Simulation summary

SnBiBa$_3$O$_4$ in P4/nmm by r²SCAN → density 6.84 g/cm³, energy above competing phases 67 meV/atom, cohesive energy 4.78 eV/atom, states at Fermi level 0.13 per eV per atom
ZnThO3 in Pnma by r²SCAN → volume 12.5 Å³ per atom
PdNbO4 in P2/c by r²SCAN → density 6.22 g/cm³, energy above competing phases 54 meV/atom, cohesive energy 5.49 eV/atom, states at Fermi level 0.06 per eV per atom
Ba$_2$Fe$_3$O$_8$ in I$\bar{4}$2m by HSE → volume 18.6 Å³ per atom
magnesium germanium phosphide (MgGeP$_2$) in Pna2$_1$ by r²SCAN → volume 22.1 Å³ per atom
Cu$_3$BaPSe$_5$ in P1 by r²SCAN → density 5.20 g/cm³, energy above competing phases 50 meV/atom, cohesive energy 3.63 eV/atom, states at Fermi level 0.27 per eV per atom
MoNiKO$_4$F in C2/c by r²SCAN → largest atomic moment 1.65 μB, magnetisation 0.00 T, lead of parallel spins over the best other order -45 meV per magnetic atom
scandium oxide (Sc$_2$O$_3$) in R$\bar{3}$c, non-spin-polarized by r2SCAN+rVV10 → density 3.95 g/cm³, cohesive energy 7.27 eV/atom [observed: Sc2O3 (Ia-3): cohesive energy = 7.03 eV per atom (with the zero-point motion left in, extrapolated to 0 K, from enthalpies of formation and atomisation); Sc2O3 (cubic, Ia-3): density = 3.864 g/cm³ (298 K)]